DFT results

Q: What does DFT (PBE) give for the point defect Ge_{i}[0] in ordered Ge0.1Si0.9 (space group Cm) (30-atom cell)?
A: The theoretical largest energy gap near the Fermi level is 0.504 eV and the theoretical HOMO-LUMO energy gap ΔEHL is 0.000 eV.

Task: estimate the r²SCAN+rVV10 result for the point defect Ge_{Ga} (site 1 of 3) in ordered Ga1.5Al0.5O3 (space group R3) (1 in 12).
Answer: substitution energy E_sub 3.39 eV

Q: What does LAK give for the point defect P_{B} in YRu3B2 (space group P6/mmm) (25% P)?
A: The DOS within ~0.4 eV of EF is 0.514 states/eV per atom.

Experiment gives SrSi2 (P4332) a volume of 23.04 Å³/atom (diffraction).
Q: What does DFT (PBEsol) give for strontium disilicide (SrSi2) (space group P4332)?
A: The volume is 22.7 Å³/atom.